First-principles data

zinc-blende Si₀.₅Ge₀.₅ (F4̄3m), point defect B_{Si}, 1 in 16
functional: r²SCAN
remark: doubtful: it includes the strain energy of another functional's geometry
substitution energy: 0.88 eV

trigonal As1 Cd2 I1 (P3m1)
functional: DFT-LDA
volume: 32.0 Å³/atom

GaAlAs2 (P3m1), (11-20) surface, 4.0 Å film
functional: SevenNet-l3i5+D3(BJ) (machine-learned potential)
surface energy: 0.73 J/m2

tetragonal ordered Hf₀.₇₅Zr₀.₂₅O₂ (I4̄2m), neutral point defect Hfᵢ, 24-atom cell, from the pure elements
functional: revPBE
remark: doubtful: it includes the strain energy of another functional's geometry
defect formation energy: 4.67 eV

rhombohedral Al2 C1 Te1 (R3m), neutral point defect V_{Al} (4-fold site), 28-atom cell, from the pure elements
functional: MACE-MPA-0+D3(BJ) (machine-learned potential)
defect formation energy: 1.64 eV

tetragonal F1 N1 Sr1 Zn1 (P4/nmm)
functional: PET-MAD-S 1.6 (machine-learned potential)
volume: 14.2 Å³/atom

rhombohedral C2 Nb1 Si1 (R3m), neutral point defect V_{Si}, 28-atom cell
functional: GGA-PBE
mean outward shift of the defect site's first shell of neighbours: 0.368 Å
largest shift of a host atom: 0.411 Å

(112̄0) hexagonal Ca1 Ga2 surface (P6₃/mmc), 4.5 Å film
functional: GGA-PBE
remark: doubtful
work function: 3.32 eV

trigonal ordered InSe₀.₅S₀.₅ (P3m1), 2D slab, 1 layer
functional: PET-MAD-S 1.6+D3(BJ) (machine-learned potential)
cleavage energy: 0.30 J/m2

monoclinic Hf1 S4 Sn1 (C2/m)
functional: DFT-LDA
remark: doubtful
density of states within about 0.2 eV of the Fermi level: 0.109 states/eV per atom

ZnTe (F-43m)
functional: vdW-DF-cx
volume: 29.2 Å³/atom
experiment: volume 28.22 Å³/atom (diffraction)

monoclinic ordered Sn₀.₀₅Ge₀.₀₅Si₀.₉ (Cm)
functional: SCAN
remark: doubtful: it includes the strain energy of another functional's geometry
energy of formation: 0.05 eV/atom

(100) orthorhombic ordered In₀.₅Ga₀.₅S surface (Pmn2₁), 7.5 Å film
functional: r2SCAN+D3(BJ)
remark: doubtful: it includes the strain energy of another functional's geometry
surface energy: 0.69 J/m2

(100) tetragonal O2 Zr1 surface (P4₂/nmc), 7.2 Å film
functional: HSE
calculated band gap: 5.09 eV
experiment: bulk O2 Zr1 (tetragonal, P42/nmc): band gap 5.8 eV

(101̄0) hexagonal Laves phase TaCr₂ surface, 8.4 Å film
functional: r²SCAN
remark: doubtful
density of states within about 0.2 eV of the Fermi level: 1.172 states/eV per atom

KNaTa2O6 (R3)
functional: MACE-MPA-0+D3(BJ) (machine-learned potential)
transverse speed of sound in a polycrystal: 2.563 km/s
elastic Debye temperature: 351.1 K

Ag2Bi2SeS3 (R-3m)
functional: PET-OMat-S (machine-learned potential)
volume: 23.3 Å³/atom

cubic SrF2 (Fm-3m), (111) surface, 10.0 Å film
functional: PW91
surface energy: 0.47 J/m2
experiment: surface energy 0.356 J/m² (single crystal, (111) face, cleavage)

(110) cubic double perovskite Ba₂YNbO₆ surface, 9.0 Å film
functional: r²SCAN
surface energy: 1.43 J/m2

Hf2Se3S, sheet
functional: GGA-PBE
energy of mixing from HfS2 and HfSe2 as such sheets: 0.267 meV/atom

Se4 Ta1 W1, neutral point defect V_{Se} (next to 1 Ta and 2 W) in a sheet, 36-atom cell
functional: GGA-PBE
work function: 5.27 eV

TiSnS3Se (Pm)
functional: r2SCAN+rVV10
energy of formation: -0.96 eV/atom

(100) orthorhombic Ni1 Si2 Ti1 surface (Pmn2₁), 7.6 Å film
functional: r2SCAN+rVV10
remark: doubtful: it includes the strain energy of another functional's geometry
surface energy: 1.70 J/m2

(112̄0) trigonal Al1 Ga1 P1 Sb1 surface (P3m1), 4.1 Å film
functional: GGA-PBE
ionization energy: 5.26 eV

Pt1 Si1 V1, film with its surfaces parallel to the (110) planes, about 8 Å thick (on the ordered crystal's own axes)
functional: GGA-PBEsol
calculated band gap: 0.00 eV

tetragonal Mo1 O10 Ti1 V2 (P4), point defect Cl_{O} (next to 1 Ti), 1 in 20
functional: GGA-PBEsol
remark: doubtful
net spin moment of the cell: 0.081 μB
largest spin moment on one atom: 0.016 μB

rhombohedral O3 Y2 (R3̄c)
functional: GGA-PBE
lattice constant a: 5.804 Å
lattice constant c: 15.19 Å

(100) rutile-type IrO₂ surface, 11.4 Å film
functional: GGA-PBE
density of states within about 0.2 eV of the Fermi level: 0.830 states/eV per atom

(101) tetragonal P4 Ta1 surface (P4/mmm), 5.4 Å film
functional: AM05
work function: 4.65 eV

trigonal C1 Ta1 (P3m1), neutral point defect V_{C} (site 1 of 5), 30-atom cell, C-rich
functional: PET-MAD-S 1.6 (machine-learned potential)
defect formation energy: 2.12 eV

hexagonal P1 Ti2 (P6̄2m), neutral point defect V_{P} (site 2 of 2), 27-atom cell
functional: GGA-PBEsol
remark: doubtful
density of states within about 0.4 eV of the Fermi level: 0.720 states/eV per atom

Sb2Se3 (Pnma), sheet, 2 layers
functional: r2SCAN+D3(BJ)
ionization energy: 5.13 eV
experiment: Sb2Se3 (orthorhombic, Pbnm setting, Pnma): ionisation energy 5.13 eV ((100) face, XPS valence band edge and secondary electron cut-off)